We ran DFT-PBEsol on orthorhombic TiIr$_5$ in Cmmm, orthorhombic and found that its formation energy per atom is -0.5 eV/atom. When tetragonal RuRh$_3$Pt$_4$ in P4/mmm, tetragonal is calculated with DFT-r2SCAN, the crystal density is 16.75 g/cm³, the average nearest-neighbor distance is 2.671 Å, the length of lattice vector a is 3.318 Å, the lattice parameter c is 10.72 Å and the mean first-shell distance ⟨R⟩ for the Pt site is 2.809 Å. We ran rVV10 on rhombohedral Ge$_2$MnSe$_4$ in R-3m, rhombohedral (at a pressure of 3 GPa) and found that its magnetization M is 0.4 Bohr magnetons per atom. We ran MS0 on tetragonal Hf$_3$CN$_2$ in I4/mmm, tetragonal and found that its formation energy per atom is -1.6 eV/atom. We ran PBEsol+DMFT on trigonal Ca$_2$FeO$_3$ in P-3m1, trigonal and found that its maximum long-time d-shell magnetic moment in the paramagnetic phase is 3.879 μB and its largest equal-time local magnetic moment of any d shell is 3.897 μB. When Ba4Zn2Sb3P in Cm is calculated with DFT-PBEsol, the formation energy per atom is -0.9 eV/atom. We ran vdW-DF-cx on cubic Cs$_2$LiSb in F-43m, cubic and found that its conduction-band effective mass is 0.16 m0. When rhombohedral ordered AlP$_{0.5}$As$_{0.5}$ in R3m, rhombohedral is calculated with PET-MAD-S 1.6+D3(BJ) (machine-learned potential), the incompressibility is 75 GPa. We ran DFT-HSE06 on tetragonal TiAuIn$_2$ in P4/mmm, tetragonal (-3.6% axial strain in the [001] direction) and found that its mean density of states in a window of roughly ±0.2 eV centred on E$_F$ is 0.420 states/eV per atom, its mean carrier speed at the Fermi energy is 5.235 10⁵ m/s, its ΔE vs. the undeformed cell is 8.794 meV atom⁻¹ and its uniaxial tensile stress (negative in compression) is -4.130 GPa. We ran DFT-PBEsol on tetragonal TiPdAu in I4mm, tetragonal ((110) in-plane biaxial strain of -0.5%) and found that its volume per atom is 16 A^3/atom. When tetragonal VWMo$_2$Si$_8$ in P4/mmm, tetragonal is calculated with MS0, the volume per atom is 13 A^3/atom. When orthorhombic ScAlO$_3$ in Pmc2$_1$, orthorhombic is calculated with PET-OMat-S (machine-learned potential), the volume per atom is 10 A^3/atom. In the lab, ScAlO3 (Pnma) shows a volume of 9.30 Å³/atom (293 K, diffraction). We ran DFT-r2SCAN on monoclinic CsRbCdMg$_2$O$_4$ in Cm, monoclinic (remark: without LO-TO splitting) and found that its highest-frequency Γ mode without LO–TO splitting is 559 cm⁻¹. When monoclinic HfW$_2$C$_2$ in C2/m, monoclinic is calculated with HISS, the mean density of states in a window of roughly ±0.4 eV centred on E$_F$ is 0.330 states/eV per atom. We ran DFT-r2SCAN on tetragonal TiVAl$_2$ in P4/mmm, tetragonal and found that its length of lattice vector a is 2.735 Å, its lattice parameter c is 8.035 Å, its crystal density is 4.222 g/cm³ and its average nearest-neighbor distance is 2.732 Å. We ran DFT-PBEsol on orthorhombic TaC in Cmcm, orthorhombic (in the TaB lattice) and found that its mean density of states in a window of roughly ±0.2 eV centred on E$_F$ is 0.497 states/eV per atom, its mean carrier speed at the Fermi energy is 6.391 10⁵ m/s, its polarization-averaged intraband plasma energy is 7.470 eV and its direction-averaged ρλ is 6.436 10⁻¹⁶ Ω m². Experimentally, unstrained TaC (Fm-3m) has a plasma energy of 7.9 eV (fit to optical phase data). When hexagonal Nb$_2$BP in P6$_3$/mmc, hexagonal is calculated with DFT-HSE06, the C33 is 435.1 GPa, the C44 is 219.6 GPa, the Poisson's ratio (Voigt–Reuss–Hill average) is 0.222, the polycrystalline longitudinal elastic wave velocity v$_l$ is 7.970 km/s, the polycrystalline shear wave velocity is 4.763 km/s and the θ$_D$^el is 652.4 K. When MgZr3Zn2NiAl2 in Amm2 is calculated with DFT-PBEsol (remark: without LO-TO splitting), the highest-frequency Γ mode without LO–TO splitting is 355 cm⁻¹. When tetragonal Zr$_3$MoPt$_2$ in P4/mmm, tetragonal is calculated with DFT-r2SCAN, the mean density of states in a window of roughly ±0.2 eV centred on E$_F$ is 0.813 states/eV per atom, the polarization-averaged intraband plasma energy is 4.688 eV, the basal-plane Drude plasma energy ħω_p is 4.876 eV, the free-carrier plasma energy in the c direction is 4.285 eV, the direction-averaged ρλ is 10.90 10⁻¹⁶ Ω m² and the ab-plane ρ × λ is 9.626 10⁻¹⁶ Ω m². We ran DFT-r2SCAN on orthorhombic ordered CdS$_{0.25}$Se$_{0.75}$ in Pmn2$_1$, orthorhombic (at a pressure of 3 GPa) (remark: without LO-TO splitting) and found that its highest-frequency Γ mode without LO–TO splitting is 287 cm⁻¹. We ran LDA (VWN) on monoclinic NbWS$_4$ in P2/m, monoclinic and found that its mean density of states in a window of roughly ±0.2 eV centred on E$_F$ is 0.545 states/eV per atom. We ran DFT-r2SCAN on monoclinic InGaAlVAs$_4$ in Pm, monoclinic (+2.4% axial strain in the [100] direction) and found that its maximum first-shell bond length around arsenic is 2.638 Å and its mean transverse strain ε$_{trans}$ is -0.622 %. When tetragonal Fe$_2$C in I4/mcm, tetragonal is calculated with DFT-HSE06, the theoretical band gap is 0.0 eV. We ran HSEsol+SOC on orthorhombic ScRhPtPd in Pmmm, orthorhombic and found that its theoretical band gap is 0.0 eV.